Computed values

Crystal, Symmetry, Case, Method, Remark, Result, expt.
hexagonal Zr₅Pb₃, "P6₃/mcm, no. 193", -, B3LYP, -, formation energy -0.3 eV per atom, "formation enthalpy -404 kJ/mol (give or take 0.032, by direct synthesis calorimetry)"
elpasolite Cs₂NaBiCl₆, -, -, r2SCAN+D3, -, formation energy -1.9 eV per atom, -
rock-salt LiH, -, -, r²SCAN, -, TO phonon at Γ 604 cm⁻¹, zone-centre TO phonon 590 cm⁻¹ (not a low-temperature value)
malayaite (CaSnSiO₅), -, -, RPBE, -, static dielectric constant 18, "static permittivity 11.4 (polycrystal, microwave dielectric measurement)"
cubic SrB₆, "Pm3̄m, no. 221", single point on the r2SCAN geometry, TASK, -, calculated band gap 0.2 eV, "band gap 1.0 eV (cubic hexaboride (CaB6 type), 20 K, ARPES)"
B2 ScIr, "Pm3̄m, no. 221", -, SCAN, -, lattice constant a 3.196 Å, a = 3.206 Å
MoBr3, Pmmn, -, vdW-DF3-opt2, in its own antiferromagnetic order, net magnetic moment 0.0 μB per atom, -
cubic FeV₂O₄, "Fd3̄m, no. 227", -, revPBE, -, spin moment of Fe 3.18 μB; spin moment of V 1.53 μB, "ordered moment 0.85 μB (spinel, for V)"
ZrW2O8, P213, -, PBE+U, -, elastic constant C33 143 GPa; elastic constant C44 26.8 GPa; elastic constant C66 26.8 GPa, "C44 29.4 GPa (0 K, resonant ultrasound)"
orthorhombic CaZn₂, "Imma, no. 74", -, revTPSS, -, lattice constant a 4.509 Å; lattice constant b 7.258 Å; lattice constant c 7.411 Å, "a = 4.591, b = 7.337, c = 7.667 Å (on the paper's own axes)"
cubic K₂S, "Fm3̄m, no. 225", -, r2SCAN+D3, -, volume 33 Å³ per atom, volume 33.65 Å³/atom (diffraction)
UB2, P6/mmm, -, SCAN, -, formation energy -0.5 eV per atom, formation enthalpy -161.6 kJ/mol (298 K)